At the BLYP level, a 2D sheet of Sb2S3 (uniaxial ε = +1.6% along the shortest lattice translation) shows an ionization potential (IP) of 5.74 eV.
According to PBE, Ba2TiSnO6 [Fm-3m] has a formation energy from the elements of -2.60 eV atom⁻¹.
According to PET-MAD-S 1.6 (machine-learned potential), Ge2SiC [Pmm2] (under 12 GPa pressure) has a mean atomic volume of 15.2 Å^3/atom.
At the PBEsol level, SrCeAlO4 [I4mm] shows a volumetric mass density of 6.208 g/cm3, a mean distance to the closest neighbouring atom of 2.055 Å, a lattice constant a of 3.717 Å, a length of lattice vector c of 12.34 Å and an average of the 9 shortest interatomic distances from the Ce site of 2.555 Å.
According to r²SCAN, B2PSb [R3m] (under 8 GPa pressure) (remark: without LO-TO splitting) has a top zone-centre optical mode of 813 1/cm.
According to GFN1-xTB (tight binding), ordered Sn0.2Ge0.1Si0.7 [Imm2] has a Debye temperature from elastic constants of 359.2 K.
According to PBEsol, TiPtSi [Pnma] (+2.4% isotropic strain within the (100) plane) has a calculated band-gap energy of 0.00 eV.
According to PBE, Fe2Co2PtNi [P4mm] has a net spin moment of 1.66 μB/atom.
According to PBE, BiIn2GaS6 [R3] has a volumetric mass density of 5.029 g/cm3, a mean distance to the closest neighbouring atom of 2.548 Å, a lattice constant a of 6.668 Å, a length of lattice vector c of 18.03 Å and an average distance from the S site to its first coordination shell of 2.640 Å.
At the PBE level, zinc-blende InAs [F-43m] (+1% isotropic strain within the (110) plane) shows a volumetric mass density of 5.287 g/cm3, a mean distance to the closest neighbouring atom of 2.680 Å, a d_min(In–first shell) of 2.680 Å, a maximum first-shell bond length around indium of 2.690 Å and a strain perpendicular to the (110) plane of -0.681 %. In the lab, unstrained InAs (F-43m) shows a density of 5.68 g/cm³ (300 K).
At the Stillinger-Weber (force field) level, Cd3Zn3SSe5 [P3m1] shows an elastic tensor component C44 of 27.37 GPa, a Hill-averaged Poisson ratio of 0.280, a v_L (polycrystal) of 4.435 km s⁻¹, a speed of sound (shear waves, polycrystal) of 2.453 km s⁻¹ and a Debye temperature from elastic constants of 279.5 K.
At the PBE level, Fe2HfSi2 [Pbcm] (-3% isotropic strain within the (100) plane) shows a lattice constant a of 7.580 Å, a b-axis length of 6.821 Å, a length of lattice vector c of 4.866 Å, a volumetric mass density of 9.144 g/cm3, a mean distance to the closest neighbouring atom of 2.369 Å and a d_min(Hf–first shell) of 2.680 Å. Measurements on Fe2HfSi2 (orthorhombic Fe2HfSi2 type, Pbcm) find a = 7.445, b = 7.054, c = 5.057 Å (powder X-ray diffraction, on the paper's own axes).
At the PBE level, Be2RuPt [P4/mmm] (shear strain of +3.6% between the [100] and [001] directions) shows a DOS near E_F (about ±0.2 eV) of 0.622 states/eV per atom, an average v_F of 4.758 10⁵ m/s, a strain energy per atom of 4.469 meV/atom and a shear stress τ of 3.596 GPa.
According to HSE06, GaScO3 [R3c] has a calculated band-gap energy of 5.25 eV.
According to PBEsol, MnCoNi2 [Pmmm] (+0.5% isotropic strain within the (010) plane) has a lattice constant a of 2.474 Å, a b-axis length of 3.487 Å, a length of lattice vector c of 4.964 Å, a volumetric mass density of 8.970 g/cm3, a mean distance to the closest neighbouring atom of 2.446 Å and a d_min(Ni–first shell) of 2.426 Å.
According to GW (G0W0 from PBE), ScAlO3 [R32] (+1.5% isotropic strain within the (10-10) plane) has a calculated band-gap energy of 6.89 eV.
At the PBEsol level, cubic K2PtBr6 [Fm-3m] shows an electron band mass of 0.41 m0.
According to r²SCAN, TaNbO5 [P2/m] (shear strain of +1.5% between the [001] and [010] directions) (remark: doubtful) has an electron band mass of 0.72 m0.
At the rVV10 level, AlB2As3 [P3m1] (+1.6% isotropic strain within the (0001) plane) shows a lattice constant a of 3.464 Å, a length of lattice vector c of 21.18 Å, a volumetric mass density of 4.126 g/cm3, a mean distance to the closest neighbouring atom of 2.235 Å, a d_min(Al–first shell) of 2.545 Å and a maximum first-shell bond length around aluminum of 2.694 Å.
At the PBEsol level, Heusler MnNi2Ge [Fm-3m] (under 10 GPa pressure) shows a DOS near E_F (about ±0.2 eV) of 0.669 states/eV per atom, an average v_F of 3.941 10⁵ m/s, a spin polarization near the Fermi level of -26.45 % and a largest single-site spin moment (m_max) of 3.097 Bohr magnetons.
At the MACE-MPA-0 (machine-learned potential) level, LaYGa2O6 [R32] shows a mean atomic volume of 11.8 Å^3/atom.
At the PBEsol level, PbTi2ZrO6 [I-42m] shows a formation energy from the elements of -2.62 eV atom⁻¹.
According to PBEsol, PbZnAsI [Pmm2] has a volumetric mass density of 5.908 g/cm3, a mean distance to the closest neighbouring atom of 2.587 Å, a lattice constant a of 4.217 Å, a b-axis length of 4.252 Å, a length of lattice vector c of 7.437 Å and an average of the 4 shortest interatomic distances from the Pb site of 3.119 Å.
According to PBE, Ag5Pb2O6 [P-31m] (+4.5% shear strain between [0001] and [11-20]) has a calculated band-gap energy of 0.00 eV. In experiments on unstrained Ag5Pb2O6 (P-31m), the band gap is 0 eV (a metal, no gap).
According to SCAN, YScInN3 [Imm2] has a calculated minimum direct band gap of 1.965 eV.
At the MACE-MPA-0 (machine-learned potential) level, Mn4O5 [Cmcm] (remark: not the ground state; without LO-TO splitting) shows a top zone-centre optical mode of 449 1/cm.
At the SevenNet-l3i5 (machine-learned potential) level, ScTaO4 [Cmc2_1] shows a lowest optical-branch frequency at the BZ center (negative for an imaginary mode) of 28.49 1/cm.
At the PBEsol level, Ba2LaAg5S6 [C2/m] (+2.4% biaxial strain parallel to (001), zero out-of-plane strain) shows a mean distance to the closest neighbouring atom of 2.624 Å, a d_min(Ag–first shell) of 2.386 Å and a maximum first-shell bond length around silver of 2.995 Å.
At the PBE level, Ba2MnReSb4 [I-4m2] (under uniaxial strain of -0.75% in the [110] direction) shows a lattice constant a of 4.322 Å, a length of lattice vector c of 25.07 Å, a volumetric mass density of 7.110 g/cm3, a mean distance to the closest neighbouring atom of 2.991 Å, a d_min(Re–first shell) of 2.690 Å and a maximum first-shell bond length around rhenium of 2.690 Å.
According to PBEsol, V4GaAlB4 [Cmmm] (on the lattice of Mn4GaAlB4) has a mean distance to the closest neighbouring atom of 1.995 Å and an average of the 6 shortest interatomic distances from the V site of 2.139 Å.
According to PBEsol, Fe3Co2Pt [P-3m1] has a volumetric mass density of 11.08 g/cm3, a mean distance to the closest neighbouring atom of 2.444 Å, a lattice constant a of 4.059 Å, a length of lattice vector c of 5.046 Å and an average of the 14 shortest interatomic distances from the Pt site of 2.675 Å.
At the PET-OMAD-S (machine-learned potential) level, NaLiNb2O6 [R3] (under 2 GPa pressure) shows a mean atomic volume of 11.2 Å^3/atom.